{"formula": "marshite (CuI)", "xc": "revTPSS", "calculated energy band gap [eV]": 1.37, "experiment": "band gap 2.95 eV (298 K)"}
{"formula": "6H-SiC", "sg": "P6₃mc", "xc": "DFT (LDA)", "calculated energy band gap [eV]": 1.97, "experiment": "band gap 3.02 eV (6H, indirect)"}
{"formula": "ZrPtS2Se2", "case": "sheet, +1.5% biaxial strain in its plane", "xc": "HSE06@PBE", "calculated energy band gap [eV]": 1.33}
{"formula": "2H-AlN", "xc": "GW (G0W0 from PBE)", "calculated energy band gap [eV]": 5.50, "experiment": "band gap 6.3 eV (direct)"}
{"formula": "Cs₂Se", "sg": "P6₃/mmc", "xc": "HSE06@PBE", "calculated energy band gap [eV]": 2.70}
{"formula": "SnI4", "sg": "P2/c", "xc": "PBE+D3(BJ)", "calculated energy band gap [eV]": 0.25, "experiment": "SnI4 (Pa-3): optical gap 2.6 eV (film, UV-vis absorption)"}
{"formula": "zinc-blende AlP", "case": "+2.4% biaxial strain in the (110) plane", "xc": "GW (G0W0 from PBE)", "calculated energy band gap [eV]": 2.24, "experiment": "unstrained AlP (F-43m): band gap 2.45 eV (300 K)"}
{"formula": "AuCuSnBi", "sg": "Pmm2", "xc": "r²SCAN+D3(BJ)", "calculated energy band gap [eV]": 0.00}
{"formula": "InGaAlSb₃", "sg": "P3m1", "case": "+2% uniaxial strain along [1-100]", "xc": "PW91", "calculated energy band gap [eV]": 0.00}
{"formula": "TiSnS₄", "sg": "P3̄m1", "case": "-1.6% biaxial strain in the (0001) plane", "xc": "AM05", "remark": "doubtful: the gap is so narrow that the bands may be crossed or inverted", "calculated energy band gap [eV]": 0.14}
{"formula": "Ti2CN", "sg": "R-3m", "case": "+2% biaxial strain in the (0001) plane", "xc": "TPSS", "calculated energy band gap [eV]": 0.00}
{"formula": "In₃Ga₄As₃Sb₄", "sg": "R3m", "case": "+3% uniaxial strain along [0001]", "xc": "DFT (LDA)", "calculated energy band gap [eV]": 0.00}
{"formula": "Cs4SnGeCl12", "sg": "R-3m", "xc": "DFT-PBEsol", "calculated energy band gap [eV]": 2.32}
{"formula": "SrMg₂Al", "sg": "P4/mmm", "case": "on the lattice of SrMg2Tl", "xc": "PBEsol+D3", "calculated energy band gap [eV]": 0.00}
{"formula": "WS₂", "case": "atomically thin sheet, +4.5% uniaxial strain along a shortest lattice vector, other dimensions held", "xc": "rSCAN", "calculated energy band gap [eV]": 1.33}
{"formula": "Sb₂Te₃", "sg": "R3̄m", "case": "+1% biaxial strain in the (0001) plane", "xc": "DFT (LDA)", "calculated energy band gap [eV]": 0.00, "experiment": "unstrained Sb2Te3 (rhombohedral, R-3m): band gap 0.3 eV"}
{"formula": "CeZr", "sg": "R-3m", "case": "+0.5% biaxial strain in the (0001) plane", "xc": "RPBE", "calculated energy band gap [eV]": 0.00}
{"formula": "AgCu₃Ni₂Sn₂", "sg": "Amm2", "case": "+3% biaxial strain in the (010) plane", "xc": "DFT (r2SCAN)", "calculated energy band gap [eV]": 0.00}
{"formula": "ordered In₀.₅Ga₀.₅Te", "sg": "P4/mmm", "xc": "r²SCAN+D3(BJ)", "calculated energy band gap [eV]": 0.00}
{"formula": "fluorite-type SrF₂", "case": "-1.2% biaxial strain in the (110) plane", "xc": "GW (G0W0 from PBE)", "calculated energy band gap [eV]": 10.27}
{"formula": "SiO2", "sg": "P6222", "case": "+3% biaxial strain in the (0001) plane, other dimensions held", "xc": "HSE06@PBE", "calculated energy band gap [eV]": 7.15, "experiment": "unstrained SiO2 (quartz, P3121): band gap 9.0 eV (approximate)"}
{"formula": "MoSSe", "case": "atomically thin sheet", "xc": "GFN1-xTB (tight binding)", "calculated energy band gap [eV]": 1.28}
{"formula": "β-InSe", "xc": "r²SCAN+D3(BJ)", "calculated energy band gap [eV]": 0.79, "experiment": "band gap 1.34 eV (12 K, photoluminescence)"}
{"formula": "BiNbSi₂", "sg": "P6₃mc", "xc": "HSEsol", "calculated energy band gap [eV]": 0.00}
{"formula": "CsAlMo₂O₈", "sg": "P3̄m1", "xc": "DFT-PBE", "calculated energy band gap [eV]": 3.97}
{"formula": "ordered Ga₀.₅Al₀.₅Sb", "sg": "P4̄m2", "xc": "HSE06@PBE", "calculated energy band gap [eV]": 0.87}
{"formula": "Pb₂SnTiO₆", "sg": "P4/mmm", "xc": "PBE0", "calculated energy band gap [eV]": 3.77}
{"formula": "ordered Cd₀.₅Hg₀.₅Se", "sg": "P4̄m2", "case": "-1% biaxial strain in the (001) plane", "xc": "PBE+D3(BJ)", "calculated energy band gap [eV]": 0.00}
{"formula": "CdZn3S2Te2", "sg": "P-4m2", "case": "+1.6% biaxial strain in the (001) plane, other dimensions held", "xc": "HSE06@PBE", "calculated energy band gap [eV]": 1.51}
{"formula": "Mo2SSe2Te", "sg": "P3m1", "case": "-1.5% biaxial strain in the (0001) plane", "xc": "rSCAN", "calculated energy band gap [eV]": 0.48}
{"formula": "CsGaTe₂", "sg": "C2/c", "case": "-1% biaxial strain in the (010) plane", "xc": "HSE06@PBE", "calculated energy band gap [eV]": 2.21}
{"formula": "LiHg₃", "sg": "P6₃/mmc", "case": "+3.6% biaxial strain in the (0001) plane", "xc": "DFT (r2SCAN)", "calculated energy band gap [eV]": 0.00, "experiment": "unstrained LiHg3 (DO_19, P63/mmc): band gap 0 eV (a metal, no gap)"}